First-principles data

formula & space group & system & theory & remark & result & experiment \\
\hline
Y8Te3 & C2/m & - & PBEsol & - & volume 28.7 Å3/atom & - \\
CO2 & R-3m & at 1 GPa & HSE06+D3 & - & volume 13.8 Å3/atom & CO2 (Pa-3) at ambient pressure: volume = 14.82 Å³/atom (150 K, diffraction) \\
BaCuBiS3 & P21/m & +1.5% uniaxial strain along [010] & r2SCAN & - & a-axis length 8.648 angstrom; cell length b 4.117 angstrom; c-axis length 8.860 angstrom; mass density 5.499 g/cc; nearest-neighbor distance averaged over all atoms 2.647 angstrom; shortest bond length from S to its first coordination sphere 2.355 angstrom & - \\
Cr3Fe & Cmcm & (001)-plane biaxial strain: -2.4% & PET-OMat-S (machine-learned potential) & - & volume 11.1 Å3/atom & - \\
Nd3FeAlS7 & P63 & - & PBE & - & enthalpy of formation -1.86 eV per atom & - \\
GeTiO3 & P4mm & - & r2SCAN & - & volume 12.6 Å3/atom & - \\
IrSe2 & P42/mnm & - & HSE06 & - & electronic density of states near the Fermi level (within about 0.2 eV) 0.905 states/eV per atom & - \\
Zn2ScPd3 & P4/mmm & - & BEEF-vdW & - & volume 16.0 Å3/atom & - \\
Tl2TeCl4Br2 & I4/mmm & - & HSE06 & - & theoretical band gap 2.94 eV & - \\
CsInMo2O8 & P-3m1 & +2.4% strain applied along the [11-20] axis & HSE06 & - & theoretical direct gap Eg,dir 5.786 eV; strain energy 2.056 meV per atom; uniaxial stress (tension positive) 1.443 GPa & - \\
HfSe & P63/mmc & - & HSE06 & - & electronic density of states near the Fermi level (within about 0.2 eV) 0.221 states/eV per atom; ⟨vF⟩ 6.585 10⁵ m/s & - \\
Ba2MnP2O8 & C2/m & -1.6% biaxial strain in the (001) plane & r2SCAN & doubtful & directional harmonic mean hole mass ⟨1/mh*⟩⁻¹ 1.991 m_e & - \\
ordered ZnS0.5Se0.25Te0.25 & Pm & -2.4% biaxial strain in (001), no Poisson relaxation & GW (G0W0@r2SCAN) & - & theoretical direct gap Eg,dir 1.952 eV & - \\
A-type Y2O3 & P-3m1 & - & PBEsol & - & bulk modulus K 151 GPa & Y2O3 (Ia-3): bulk modulus = 145 GPa \\
La2Pd2Ag & Cmmm & (001)-plane biaxial strain: -3% & CHGNet 0.3.0 (machine-learned potential) & - & volume 24.5 Å3/atom & - \\
LaZrNi2Ge2 & P-3m1 & - & r2SCAN & - & volume 18.4 Å3/atom & - \\
ZnWO4 & P2/c & on the lattice of MnWO4 & SCAN & doubtful & directional harmonic mean hole mass ⟨1/mh*⟩⁻¹ 1.714 m_e & - \\
Ba2PbMoO6 & C2/m & - & SevenNet-0 (machine-learned potential) & without LO-TO splitting & highest optical phonon frequency at Γ 716 cm-1 & - \\
GaAlBAs2P & P1 & P1 order with 56% unlike pairs & PET-OMat-S+D3(BJ) (machine-learned potential) & - & G_Hill 51.57 GPa; polycrystalline Young's modulus (Hill) 130.2 GPa; highest phonon frequency at q = 0 for the cell used in the calculation 622.3 cm-1; energy relative to the C2 ordering -0.646 meV per atom; ν (Hill average) 0.262; Vickers hardness HV from an empirical formula 7.787 GPa & - \\
KOsOCl4 & C2/m & - & HSE06+D3(BJ) & - & theoretical band gap 0.00 eV & - \\
PbH3BrClF & Pnma & P = 4 GPa & LDA & - & directional harmonic mean hole mass ⟨1/mh*⟩⁻¹ 0.866 m_e & - \\
MgAl2Se4 & Aem2 & - & PBEsol & - & directional harmonic mean hole mass ⟨1/mh*⟩⁻¹ 1.013 m_e; energy relative to the I-4 ordering 17.98 meV per atom & - \\
tetragonal VIr & - & - & r2SCAN & - & volume 13.7 Å3/atom & volume = 13.79 Å³/atom (diffraction) \\
tin monoxide (SnO) & Pca21 & - & rev-vdW-DF2 & - & onset of the high-absorption region (α ≥ 10/μm) 2.651 eV; reflectance at 589 nm 26.64 %; index of refraction at 589 nm 3.133; k at 589 nm 0.013; index of refraction at 193 nm 1.675; k at 193 nm 1.249 & SnO (P4/nmm): refractive index = 2.78 (at 589 nm) \\
C4H9NO4Se & Pc & +1.6% biaxial strain in (001), no Poisson relaxation & HSE06+D3(BJ) & - & theoretical direct gap Eg,dir 5.316 eV; directional harmonic mean hole mass ⟨1/mh*⟩⁻¹ 2.504 m_e & - \\
Ti2FeCo9 & P4/mmm & - & PET-OMat-S (machine-learned potential) & - & enthalpy of formation -0.16 eV per atom & - \\
PtGa & R-3m & - & LDA & - & volume 16.6 Å3/atom & - \\
Cr4AlN3 & P63/mmc & - & r2SCAN & - & a-axis length 2.922 angstrom; c-axis length 22.73 angstrom; mass density 5.474 g/cc; nearest-neighbor distance averaged over all atoms 2.116 angstrom & - \\
NaGaTe2 & P-4m2 & -1% biaxial strain in the (001) plane & PET-OMat-S (machine-learned potential) & - & volume 35.0 Å3/atom & - \\
TiGeSe & P4/nmm & +1% uniaxial strain along [100] & HSE06 & - & theoretical band gap 0.00 eV & - \\
Co2PdFe4 & I4mm & -0.8% biaxial strain in the (110) plane & r2SCAN & - & a-axis length 2.845 angstrom; c-axis length 20.71 angstrom; mass density 8.872 g/cc; nearest-neighbor distance averaged over all atoms 2.446 angstrom; shortest bond length from Fe to its first coordination sphere 2.395 angstrom; longest center-to-vertex distance in the Fe coordination polyhedron 2.882 angstrom & - \\
silicon disulfide (SiS2) & P42/nmc & - & LDA & - & bulk modulus K 41 GPa & - \\